Simulation summary

- (100)-oriented monoclinic In₃Ga₂P₅ surface (C2), 9.0 Å slab: r²SCAN calculated band-gap energy 1.3 eV
- WTi2SiC4 (Pm): r2SCAN+D3(BJ)-ATM average DOS within approximately ±0.4 eV of the Fermi level 0.317 states/eV per atom
- MgCd3ZnTe5 (Cm), neutral Zn-on-Cd antisite (site 1 of 3), 30-atom cell, from the pure elements: PET-OMat-S+D3(BJ) (machine-learned potential) formation energy -0.1 eV
- cubic RuPdGa₂ (Fm3̄m), neutral Ga on the Pd site (Ga_{Pd}), 32-atom cell, chemical potentials of the pure elements: HSE (remark: doubtful: it includes the strain energy of another functional's geometry) formation energy 3.0 eV
- InGeS3 (P-31m), sheet, 4 layers: HSE06+D3 ionization potential (IP) 6.7 eV
- monoclinic HfMoPt₄Si₆ (Pm), Ge atom occupying a Si lattice site (Ge_{Si}) (next to 2 Hf, 2 Mo and 2 Pt), on 1 of 12 sublattice sites: r²SCAN average DOS within approximately ±0.4 eV of the Fermi level 0.266 states/eV per atom
- rhombohedral La₂PdZnO₆ (R3̄), neutral La monovacancy (V_{La}), supercell size: 30 atoms: PBEsol+DMFT largest lasting magnetic moment of any d shell in the paramagnetic regime 0.096 μ_B, largest instantaneous d-shell magnetic moment 1.191 μ_B
- (100)-oriented tetragonal HfTi₂Al₂ surface (P4/mbm), 11.1 Å slab: mBEEF vacuum work function 4.0 eV
- orthorhombic SnO (Pca2₁), two-dimensional (2D) nanosheet, number of layers: 1: rVV10 calculated band-gap energy 2.6 eV; vs measured: SnO (P4/nmm): optical gap = 4.2 eV (nanostructure, 1 layer, electron energy-loss onset)
- (101̄0)-oriented hexagonal TiAl₂ surface (P6₃/mmc), 13.2 Å slab: BEEF-vdW (remark: doubtful: it includes the strain energy of another functional's geometry) specific surface energy 1.6 J/m2
- (110)-oriented tetragonal Ta₃Mo₂Fe surface (P4/mmm), 8.9 Å slab: GGA-PBEsol average DOS within approximately ±0.2 eV of the Fermi level 0.879 states/eV per atom, spin polarisation near the Fermi level 5.54 %, maximum local spin moment 0.880 μ_B
- NaSrCuF6 (P312), neutral Cu interstitial, 27-atom cell: DD-r2SCANH net spin magnetisation per cell 5 μ_B, maximum local spin moment 1.169 μ_B
- Nb, Pt substitutional (Pt_{Nb}), on 1 of 32 sublattice sites: BEEF-vdW average DOS within approximately ±0.4 eV of the Fermi level 1.337 states/eV per atom
- AsP, neutral As monovacancy (V_{As}) in a sheet, 32-atom supercell, P-rich conditions: PET-MAD-S 1.6 (machine-learned potential) formation energy 2.7 eV
- tetragonal CoRh₄ (I4/m): r²SCAN average DOS within approximately ±0.4 eV of the Fermi level 1.212 states/eV per atom, spin polarisation near the Fermi level -5.05 %, maximum local spin moment 2.242 μ_B
- monoclinic CoVO₄ (C2/m), Sn atom occupying a vanadium lattice site (Sn_{V}), on 1 of 6 sublattice sites: r2SCAN+rVV10 (remark: doubtful: the run may have ended in a false, metastable or unconverged electronic or spin state) net spin magnetisation per cell 5 μ_B, maximum local spin moment 2.096 μ_B
- tetragonal YbMn₂Ge₂ (I4/mmm), neutral Ge monovacancy (V_{Ge}), supercell size: 25 atoms: GGA-PBEsol (remark: doubtful: the average over energy may be far from the value at the Fermi level itself, and can even change the other way) average DOS within approximately ±0.4 eV of the Fermi level 2.671 states/eV per atom, spin polarisation near the Fermi level -8.86 %
- tetragonal ZrIrPtZn (I4̄m2): r²SCAN calculated band-gap energy 0.0 eV
- tetragonal PtCu₈ (I4/mmm): GGA-PBEsol (remark: without LO-TO splitting) top zone-centre optical mode 243 cm^-1
- orthorhombic Ga₂STe₂ (Imm2), neutral S on the Te site (S_{Te}), 35-atom cell, chemical potentials of the pure elements: PET-OMat-S (machine-learned potential) formation energy -0.4 eV
- Pb3Sn2S4Se (I4mm), (100) surface, 8.3 Å film: DFT-LDA (remark: doubtful: it includes the strain energy of another functional's geometry) specific surface energy 0.4 J/m2
- wurtzite-stannite Cu₂HgSiS₄, Sb atom occupying a S lattice site (Sb_{S}) (site 3 of 3), on 1 of 16 sublattice sites: GGA-PBEsol calculated ε(lowest unoccupied) − ε(highest occupied) 0.000 eV
- Nb2WCrC2 (P4mm): GGA-PBEsol average DOS within approximately ±0.2 eV of the Fermi level 0.534 states/eV per atom, G_VRH 164.5 GPa, Hill Young's modulus E_H 415.6 GPa, C11 489.5 GPa, C12 219.0 GPa, C13 170.8 GPa
- hexagonal Sc₃GaO (P6₃/mmc), neutral Sc monovacancy (V_{Sc}), 30-atom cell, chemical potentials of the pure elements: GGA-PBEsol formation energy 1.3 eV